Simulation summary

- ordered In₀.₄Ga₀.₆P [Imm2, #44]: PET-OMAD-S (machine-learned potential) bulk elastic modulus 72 GPa
- MoB₄ (molybdenum tetraboride) [Immm, #71]: PET-OMat-S (machine-learned potential) bulk elastic modulus 248 GPa
- Y₃In₃Al₂N₈ [Cm, #8]: SevenNet-0+D3(BJ) (machine-learned potential) bulk elastic modulus 166 GPa
- zinc-blende InP [F-43m]: PET-OMat-S (machine-learned potential) bulk elastic modulus 58 GPa; vs measured: bulk modulus 71 GPa (from measured elastic constants)
- Ga3AlAs3Sb [P3m1]: DFT (PBE) bulk elastic modulus 58 GPa
- K3TlCl4 [Pm-3m]: DFT (PBEsol) bulk elastic modulus 23 GPa
- antiperovskite Ca₃GeN: DFT (PBEsol) bulk elastic modulus 60 GPa
- MoSi₃C₄ [P3m1, #156]: DFT (PBE) bulk elastic modulus 214 GPa
- ZrTiGe₂O₈ [Immm, #71]: DFT (PBEsol) bulk elastic modulus 220 GPa
- Ga₂Al₃P₄As [R3m, #160]: DFT (PBE) bulk elastic modulus 77 GPa
- BaCa₃F₄Cl₄ [I4mm, #107]: DFT (PBE) bulk elastic modulus 41 GPa
- TaNb₂MoAs₈ [Cm, #8]: PET-OMAD-S (machine-learned potential) bulk elastic modulus 132 GPa
- HfZr₂W₃N₆ [P3, #143]: MACE-MPA-0 (machine-learned potential) bulk elastic modulus 245 GPa
- Tl₂Ga₂Te₃Se [Fmm2, #42]: DFT (PBEsol) bulk elastic modulus 29 GPa
- PtGeO₃ [Cc, #9]: MACE-MPA-0 (machine-learned potential) bulk elastic modulus 86 GPa
- Zn3HgCd4Te8 [C2]: Stillinger-Weber (force field) bulk elastic modulus 46 GPa